| compound | space group | system | method | remark | calculated band gap [eV] | expt. |
|---|---|---|---|---|---|---|
| Ce3Ga3Ge2O10S3 | P-62c | - | r²SCAN0 | - | 4.50 | - |
| forsterite (magnesium orthosilicate) | - | r2SCAN-optimized structure | CAM-B3LYP | - | 10.03 | band gap = 8.7 eV (forsterite, 300 K, normal-incidence specular reflectance) |
| Ag2PdO2 | Immm | r2SCAN-optimized structure | PBE0 | - | 1.82 | - |
| Bi12GeO20 | I23 | - | HSEsol | - | 3.58 | band gap = 3.25 eV (photoconductivity) |
| potassium tetraborate (K2B4O7) | P-1 | - | rVV10 | - | 4.59 | - |
| Sn2Ta2O7 | Fd-3m | - | vdW-DF2 | - | 1.60 | - |
| chalcopyrite CuInS2 | I-42d | - | PBE0 | - | 1.94 | band gap = 1.5 eV (optical absorption and thermoreflectance) |
| cubic yttrium oxide | Ia-3 | r2SCAN-optimized structure | G0W0 from PBE | - | 5.96 | band gap = 5.6 eV (approximate value) |
| nickel oxide (NiO) | Fm-3m | DFT+U geometry obtained with the r2SCAN functional | G0W0 from r²SCAN+U | - | 4.40 | band gap = 4.2 eV (rocksalt) |
| KY(TeO3)2 | Pnma | - | HSE06, corrected for spin-orbit coupling | - | 4.42 | - |
| perovskite barium zirconium sulfide | - | - | RPBE | - | 1.14 | band gap = 1.92 eV (single crystal, 295 K, band-to-band photoluminescence) |
| Li2Mo2O5(SeO3)2 | Pmn21 | - | B3LYP | - | 4.02 | - |
| TlAgSe2 | P-31m | - | r²SCAN0 | it relaxed far from the starting structure | 0.76 | TlAgSe2 (phase not stated): band gap = 0.7 eV |
| rubidium hexafluorozirconate (Rb2ZrF6) | P-3m1 | - | HSE06+D3 | - | 9.25 | - |
| Ba3Tb2P4S16 | Pbcn | - | r²SCAN | 4f levels left out | 2.73 | - |
| Cs3Sb2I9 | P-3m1 | on the r2SCAN+rVV10 structure | HSE06 | - | 1.83 | band gap = 2.05 eV (layered perovskite) |
| Sr5Nb4O15 | P-3c1 | - | HSEsol | - | 4.47 | band gap = 4.04 eV (powder, diffuse reflectance onset) |
| galena (lead sulfide) | - | after r2SCAN+rVV10 structural relaxation | G0W0 from PBE | - | 0.78 | band gap = 0.41 eV (bulk) |
| BaCuSeF | P4/nmm | r2SCAN-optimized structure | HSE06 | - | 2.55 | band gap = 3.0 eV (P4/nmm, 298 K, bulk, undoped) |
| orthorhombic antimony trisulfide | - | after r2SCAN+rVV10 structural relaxation | LC-ωPBE | - | 5.90 | band gap = 1.7 eV (0 K) |
| Re4Si7 | Cm | - | r²SCANh | - | 0.38 | ReSi1.75 (alloy, triclinic, P1): band gap = 0.15 eV (298 K, indirect, optical measurements) |
| potassium nonahydridorhenate (K2ReH9) | P-62m | r2SCAN-optimized structure | HSE06 | - | 6.43 | - |
| orthorhombic LaInO3 | Pnma | on the r2SCAN structure | QSGW with the vertex | - | 5.61 | - |
| rock-salt MnO | Fm-3m | - | PBE0 | - | 3.65 | band gap = 3.6 eV (298 K) |
| KCu3S2 | C2/m | - | r²SCAN0 | - | 2.46 | band gap = 1.46 eV (powder, UV-vis absorption) |
| KInSe2 | C2/c | - | r²SCAN | - | 2.05 | KInSe2 (C2/c): optical gap = 2.71 eV (at an unstated temperature, from a Tauc plot of absorption, on a film) |
| antifluorite lithium telluride | - | - | AM05 | - | 2.47 | - |
| Rb2AgVS4 | Fddd | - | r²SCAN+D3 | - | 1.58 | - |
| BaHgS2 | Pmc21 | on the r2SCAN+rVV10 structure | r²SCAN0 | - | 2.78 | - |
| vanadium(III) oxychloride (VOCl) | Pmmn | - | B3LYP | it relaxed far from the starting structure | 3.22 | optical gap = 2.1 eV (roughly, at an unstated temperature, by optical absorption, on thin flakes) |
| pyrite-type OsS2 | Pa-3 | on the r2SCAN structure | r²SCAN0 | - | 1.58 | optical gap = 2.0 eV (300 K, direct) |
| antifluorite potassium sulfide | - | - | HSE06 | - | 3.29 | - |